CdHg4SeTe4 (space group Imm2); PET-OMat-S (machine-learned potential); V/N 35.5 A^3/atom
CaZn2O3 (space group Immm); HSEsol; V/N 11.2 A^3/atom
FeCu2 (space group Fmmm); PET-OMat-S (machine-learned potential) (remark: not the ground state); V/N 11.9 A^3/atom
Mn2N (space group Pbcn), FM; optPBE-vdW; V/N 9.8 A^3/atom
GaAl4P5 (space group I-4m2); r²SCAN; V/N 20.4 A^3/atom
Cs2SnPbSe6 (space group P1); GGA-PBEsol; V/N 35.0 A^3/atom
Sc4In3N7 (space group I4mm); r²SCAN; V/N 12.0 A^3/atom
Mg2Cd3S4Se (space group Imm2); GGA-PBEsol; V/N 24.5 A^3/atom
In3Ba2SrAsSb2 (space group Amm2); PET-OMat-S (machine-learned potential) (remark: doubtful: it relaxed to a cell whose proportions differ from the given one's by over 8%); V/N 33.5 A^3/atom
1T-HfTe2 (space group P-3m1); r²SCAN+D3(BJ); V/N 30.7 A^3/atom
Os3Si (space group Fm-3m); rVV10; V/N 14.6 A^3/atom
RbLiH2Br2Cl2 (space group P1); HSE; V/N 27.4 A^3/atom
ScInTa2O8 (space group P2); SevenNet-l3i5 (machine-learned potential); V/N 12.3 A^3/atom
W3MoO12 (space group Pmm2), at 4 gigapascals; r²SCAN; V/N 13.7 A^3/atom
Hf2Ti2MoIr3 (space group I-4m2); r²SCAN; V/N 16.2 A^3/atom
Pu4SeS3 (space group Pm-3m), biaxially strained by +2.4% in the (001) plane; GGA-PBEsol; V/N 22.7 A^3/atom
La2Ni2Au (space group Cmmm), biaxially strained by -1.6% in the (001) plane; GGA-PBEsol; V/N 20.3 A^3/atom
InCl (space group Fm-3m); r²SCAN; V/N 32.5 A^3/atom [measured: InCl (P213): volume 29.56 Å³/atom (diffraction)]
CH3N3O2S (space group P-1); rVV10; V/N 11.2 A^3/atom [measured: volume 11.45 Å³/atom (120 K, diffraction)]
AgInTeSe (space group P1), P1 order with 58% unlike pairs; r²SCAN; V/N 31.0 A^3/atom
BaCu2InSe3S (space group Cm), -1.5% uniaxial strain along [010]; PET-MAD-S 1.6 (machine-learned potential); V/N 24.6 A^3/atom
C15Bi2O15W3 (space group P-1), at 1 GPa; vdW-DF3-opt2 (remark: doubtful: the cell isn't fully relaxed); V/N 15.7 A^3/atom [measured: C15Bi2O15W3 (P-1) at ambient pressure: volume 17.61 Å³/atom (diffraction)]
InGa3Al4Sb8 (space group R3m); r²SCAN; V/N 30.0 A^3/atom
Mg3Cd2BeSe6 (space group P3m1); HSE; V/N 25.7 A^3/atom